First-principles data

MgSnZn2O4 (P-42m), -0.8% uniaxial strain along [001]
functional: mBJ
remark: doubtful
hole mass (harmonic mean over directions): 1.962 m_e

Nb6GaPb (Pm-3)
functional: PBE
density of states within about 0.2 eV of the Fermi level: 1.512 states/eV per atom

SnMoS4 (P-6m2), +1.2% biaxial strain in the (0001) plane
functional: rev-vdW-DF2
volume: 20 Å³ per atom

TiNbSi4 (Amm2), -1.5% uniaxial strain along [001]
functional: PBEsol
lattice constant a: 3.588 Å
lattice constant b: 3.535 Å
lattice constant c: 13.38 Å
density: 4.955 g/cm³
mean distance to the nearest neighbour: 2.505 Å
shortest distance from Ti to its first shell of neighbours: 2.567 Å

SnCdSSe, sheet, +0.8% biaxial strain in its plane
functional: HSE06
remark: doubtful
electron affinity: 3.4 eV

ordered Hf0.5Zr0.5O2 (Pc)
functional: r2SCANh
calculated smallest direct gap: 5.259 eV

In3GaSe3S (P3m1)
functional: PBE+D3(BJ)
calculated smallest direct gap: 0.473 eV

Ge3SiC (R3m), -2% uniaxial strain along [0001]
functional: GFN1-xTB (tight binding)
volume: 19 Å³ per atom

VPtNi (Imm2), -1% uniaxial strain along [100]
functional: PBEsol
calculated band gap: 0.0 eV

MgAgAs-type ScAuSn
functional: r2SCAN
calculated smallest direct gap: 1.436 eV

InS (indium monosulfide) (P6_3/mmc)
functional: LDA
calculated band gap: 0.6 eV
observed: InS (β, orthorhombic, Pnnm): band gap = 2.07 eV (indirect)

HgZn5S4Se2 (Cm), +1% biaxial strain in the (001) plane
functional: Stillinger-Weber (force field)
energy relative to the unstrained cell: 1.750 meV/atom
mean in-plane stress, positive in tension: 1.263 GPa

Li2VNbO6 (R-3)
functional: PBE
energy of formation: -2.4 eV per atom

CuPt-type In0.5Al0.5P
functional: MS2
volume: 23 Å³ per atom

Sr2HfNbO6 (I4/m)
functional: WC
energy of formation: -3.4 eV per atom

DyFe9Pb2 (P4/mbm)
functional: PBE
energy of formation: 0.2 eV per atom

CoFe (C2/m)
functional: PBE
net moment: 2.2 μB per atom
observed: CoFe (CsCl type (B2), Pm-3m): saturation moment per atom = 2.35 μB (atomically ordered)

trigonal tellurium (P3_121), +2% uniaxial strain along [11-20]
functional: PBE+D3
remark: without LO-TO splitting
top optical phonon: 128 cm⁻¹
observed: unstrained Te (crystalline tellurium (helical chains), P3121): highest zone-centre phonon = 144 cm⁻¹ (Raman spectroscopy)

Bi4PO4I (C2/m), +1.5% biaxial strain in the (001) plane
functional: SevenNet-l3i5 (machine-learned potential)
energy relative to the unstrained cell: 2.994 meV/atom
mean in-plane stress, positive in tension: 1.536 GPa

Na2CoNiO3 (C2/c)
functional: PBE+U
volume: 13 Å³ per atom

In2GeHfO7 (Cm), +3% biaxial strain in the (001) plane
functional: PBE
energy relative to the unstrained cell: 14.34 meV/atom
mean in-plane stress, positive in tension: 5.016 GPa

Mg4ZrSnO8 (F-43m)
functional: r2SCAN
energy of formation: -2.9 eV per atom

TiSe2 (titanium diselenide), sheet
functional: vdW-DF-cx
remark: without LO-TO splitting
top optical phonon: 293 cm⁻¹

Ga4Al4NP7 (Cm)
functional: PET-OMAD-S (machine-learned potential)
volume: 19 Å³ per atom

Ge2ZrTiO6 (Amm2)
functional: r2SCAN+rVV10
mean electron mass: 0.40 electron masses

zinc blende cadmium telluride (F-43m), -0.75% biaxial strain in the (001) plane
functional: PET-OMAD-S (machine-learned potential)
remark: without LO-TO splitting
top optical phonon: 146 cm⁻¹
observed: unstrained CdTe (F-43m): highest zone-centre phonon = 141 cm⁻¹ (Raman scattering)

ZrTaSi2 (Pmm2), at 2.5 GPa
functional: PBE
density of states within about 0.4 eV of the Fermi level: 0.478 states/eV per atom

CaMn2As2O8 (R-3)
functional: PBE+U
energy of formation: -2.1 eV per atom

Ta2F (C2/m)
functional: PBEsol
remark: doubtful: it relaxed to a cell whose proportions differ from the given one's by over 8%
volume: 16 Å³ per atom

Gd3Ru6B2Sn2 (P-62m)
functional: PBE+U
calculated gap between filled and empty bands at the mesh's k-points, which can be wider than the band gap (0 if under 0.1 eV): 0.00 eV

ScFe4P2 (P4_2/mnm)
functional: PBE
lattice constant a: 6.867 Å
lattice constant c: 3.590 Å
observed: a = 6.962 Å (X-ray diffraction)

CoNi3 (R-3m)
functional: LDA
net moment: 0.8 μB per atom
observed: Co0.25Ni0.75 (alloy, fcc, Fm-3m): saturation moment per atom = 0.876 μB (298 K)